DFT results

formula	symmetry	case	method	remark	result	experimental value
Y₄CoRhPd	P2/m, no. 10	-	r²SCAN	-	volumetric mass density 6.638 g/cm^3; ⟨d_NN⟩ 2.912 Å; unit-cell parameter a 8.307 Å; lattice constant b 4.791 Å; cell length c 8.320 Å; conventional unit-cell parameter β 109.5 °	-
zinc-blende AlAs	F-43m	-	GFN1-xTB (tight binding)	-	cell volume per atom 22 Å³ per atom	volume 22.67 Å³/atom (diffraction)
Sr₄Pt₃P	Pmm2, no. 25	-	PET-OMat-S (machine-learned potential)	without LO-TO splitting	highest-frequency Γ mode without LO–TO splitting 296 cm-1	-
RbKMnF₆	F-43m, no. 216	↑↑ spin arrangement	HSE06	-	net magnetization 0.3 μB/atom	-
silver indium selenide (AgInSe₂)	R-3m, no. 166	uniaxially strained by +1% along [11-20]	PBEsol	-	cell volume per atom 22 Å³ per atom	unstrained AgInSe2 (I-42d): volume 27.27 Å³/atom (diffraction)
C₇H₄Cl₂O	P2₁, no. 4	biaxially strained by +1.5% in the (001) plane	r2SCAN+D4	-	CBM effective mass 3.89 m_0	-
RbCrVCl6	P-31c	-	r²SCAN	-	largest single-site spin moment (m_max) 3.119 μ_B; energy relative to the ordered P312 structure -0.040 meV atom⁻¹	-
TaRhCu₂	Pmmn, no. 59	-	PBEsol	-	cell volume per atom 13 Å³ per atom	-
TaCoIr	P6₃/mmc, no. 194	-	HSE06	-	B_0 312 GPa	-
Fe₃PtSi₄	R3, no. 146	-	PET-OMat-S (machine-learned potential)	-	lowest optical phonon frequency at Γ (imaginary shown as negative) 126.8 cm-1	-
K₆Fe₂O₅	Cm, no. 8	-	PBEsol	-	calculated minimum direct energy gap 1.360 eV	-
hcp niobium	P6₃/mmc, no. 194	-	RPA@r2SCAN	-	ΔE vs. BCC 285.9 meV atom⁻¹	-